DFT results

| Formula | Symmetry | experiment | Functional | Cell volume per atom [Å3/atom] |
|---|---|---|---|---|
| tetragonal BaAgSb₂ | I4/mmm | - | r²SCAN | 31.1 |
| Tl3MoCl5 | Cmme | - | r²SCAN+U+rVV10 | 28.0 |
| monoclinic NaBiO₂ | Cc | NaBiO2 (C2/c): volume 15.60 Å³/atom (diffraction) | HSE06+D3 | 14.6 |
| rhombohedral Na₃Pt₃Sb₂ | R3̄m | - | r²SCAN | 22.1 |